{"compound": "β-Si3N4", "space_group": "P63/m", "method": "HSE06 hybrid DFT", "calculated band gap E_g [eV]": 5.8, "lab value": "Si3N4 (amorphous): band gap 5.0 eV (approximate value)"}
{"compound": "YMoN3", "space_group": "R3c", "method": "HSE06 hybrid DFT", "calculated band gap E_g [eV]": 2.1}
{"compound": "α-PbO2-type calcium chloride", "method": "r2SCAN meta-GGA", "calculated band gap E_g [eV]": 6.2, "lab value": "CaCl2 (Pnnm): band gap 10.5 eV (single crystal, XPS and quantum yield)"}
{"compound": "β-Ga2O3", "space_group": "C2/m", "method": "GW (G0W0@HSE06)", "calculated band gap E_g [eV]": 5.4, "lab value": "band gap 4.98 eV"}
{"compound": "ZrPtGe", "space_group": "F-43m", "method": "HSE06 hybrid DFT", "calculated band gap E_g [eV]": 1.6}
{"compound": "MgHgSi2As4", "space_group": "I-4", "method": "r2SCAN+rVV10", "calculated band gap E_g [eV]": 1.2}
{"compound": "Sr2HfS4", "space_group": "Pbca", "method": "HSE06 hybrid DFT", "calculated band gap E_g [eV]": 2.4}
{"compound": "beta-HfB2O5", "method": "r2SCAN meta-GGA", "calculated band gap E_g [eV]": 5.0}
{"compound": "In2GeSe4", "space_group": "C2/c", "method": "HSE06 hybrid DFT", "calculated band gap E_g [eV]": 0.2}
{"compound": "LiVMoO6", "space_group": "Cm", "method": "an optimally tuned hybrid with spin-orbit coupling", "calculated band gap E_g [eV]": 4.6}
{"compound": "Ca4OCl6", "space_group": "P6_3mc", "method": "HSE06 hybrid DFT", "calculated band gap E_g [eV]": 6.7}
{"compound": "zinc telluride (ZnTe)", "system": "non-spin-polarized", "method": "r2SCAN meta-GGA", "calculated band gap E_g [eV]": 1.8, "lab value": "ZnTe (cubic, F-43m): band gap 2.25 eV (300 K)"}
{"compound": "germanium disulfide (GeS2)", "space_group": "Ibam", "method": "evGW0", "calculated band gap E_g [eV]": 3.9, "lab value": "GeS2 (phase not stated): band gap 3.4 eV"}
{"compound": "Gd2CdSe4", "space_group": "Fd-3m", "method": "HSE06 hybrid DFT", "calculated band gap E_g [eV]": 1.4}
{"compound": "PtSe", "space_group": "P4_2/mmc", "method": "r2SCAN meta-GGA", "calculated band gap E_g [eV]": 0.2}
{"compound": "MgGa2GeN4", "space_group": "I-42m", "method": "HSE06 hybrid DFT", "calculated band gap E_g [eV]": 3.4}
{"compound": "Bi2Sn3Te6", "space_group": "R-3m", "method": "HSE06 hybrid DFT", "remark": "without spin-orbit coupling", "calculated band gap E_g [eV]": 0.6}
{"compound": "BaLa2Sc2O7", "space_group": "P4_2/mnm", "method": "HSE06 hybrid DFT", "calculated band gap E_g [eV]": 5.3}
{"compound": "K2Ga3", "space_group": "I4/mmm", "method": "HSE06 hybrid DFT", "calculated band gap E_g [eV]": 0.7}
{"compound": "Rb2BaCl6", "space_group": "P-1", "method": "HSE06 hybrid DFT", "calculated band gap E_g [eV]": 3.9}
{"compound": "BaSrYNbO6", "space_group": "F-43m", "method": "r2SCAN meta-GGA", "calculated band gap E_g [eV]": 3.5}
{"compound": "Mg2ZnAs2", "space_group": "P21/m", "method": "DD-RSH-CAM with spin-orbit coupling", "calculated band gap E_g [eV]": 1.2}
{"compound": "Th4Pd15Cd", "space_group": "P4/mmm", "method": "HSE06 hybrid DFT", "calculated band gap E_g [eV]": 0.0}
{"compound": "PtO", "space_group": "P42/mmc", "method": "HSE06 hybrid DFT", "calculated band gap E_g [eV]": 1.0, "lab value": "PtO (phase not stated): band gap 1.3 eV (anodic passive film on the metal)"}
{"compound": "lithium oxide (Li2O)", "space_group": "Fm-3m", "method": "HSE06 hybrid DFT", "calculated band gap E_g [eV]": 6.7, "lab value": "band gap 8.0 eV"}
{"compound": "CdI2-type magnesium iodide", "space_group": "P-3m1", "method": "HSE06 hybrid DFT", "calculated band gap E_g [eV]": 4.5}
{"compound": "yttrium sulfide (Y2S3)", "space_group": "R-3c", "method": "HSE06 hybrid DFT", "calculated band gap E_g [eV]": 3.4, "lab value": "Y2S3 (monoclinic, P21/m): band gap 2.58 eV"}
{"compound": "gunningite (ZnSO4·H2O)", "method": "r2SCAN+rVV10", "calculated band gap E_g [eV]": 5.3}
{"compound": "ScP5", "space_group": "P2_1/m", "method": "HSE06 hybrid DFT", "calculated band gap E_g [eV]": 0.8}
{"compound": "YPd4Au3", "space_group": "Pmma", "method": "r2SCAN meta-GGA", "calculated band gap E_g [eV]": 0.0}
{"compound": "PON9", "space_group": "P2_1/c", "method": "DD-r2SCANH", "calculated band gap E_g [eV]": 7.8}
{"compound": "CdCrO(PO4)", "space_group": "C2/c", "method": "HSE06 hybrid DFT", "calculated band gap E_g [eV]": 3.6}